{"formula": "tetragonal In2SbAs", "sg": "P-4m2", "case": "+3% strain along [001], no Poisson relaxation", "xc": "DFT (PBE)", "calculated band gap [eV]": 0.0, "expt.": "InAs0.50Sb0.50 (alloy, zinc blende, F-43m): band gap 0.11 eV (film, 5 K, magneto-infrared transmission)"}
{"formula": "Cs2AgTaS4", "sg": "Fddd", "xc": "HSE06@PBE", "calculated band gap [eV]": 3.7}
{"formula": "trigonal CaZrCSe", "sg": "P3m1", "xc": "HSE06@PBE", "calculated band gap [eV]": 2.1}
{"formula": "cubic SrTiO3", "sg": "Pm-3m", "case": "-1.5% uniaxial strain along [001], other dimensions held", "xc": "AM05", "calculated band gap [eV]": 1.8, "expt.": "unstrained SrTiO3 (perovskite, Pm-3m): band gap 3.3 eV"}
{"formula": "Cd2SnO4", "sg": "Fd-3m", "xc": "DFT (PBEsol)", "calculated band gap [eV]": 0.2}
{"formula": "trigonal Ga4TeSeS2", "sg": "P3m1", "case": "+1.6% isotropic strain within the (0001) plane", "xc": "HSE06@PBE", "calculated band gap [eV]": 1.0}
{"formula": "brizziite (sodium metaantimonate)", "xc": "DFT (PBEsol)", "calculated band gap [eV]": 2.6, "expt.": "band gap 3.6 eV (ilmenite)"}
{"formula": "rhombohedral ScAlN2", "sg": "R-3m", "xc": "HSEsol+SOC", "calculated band gap [eV]": 1.9}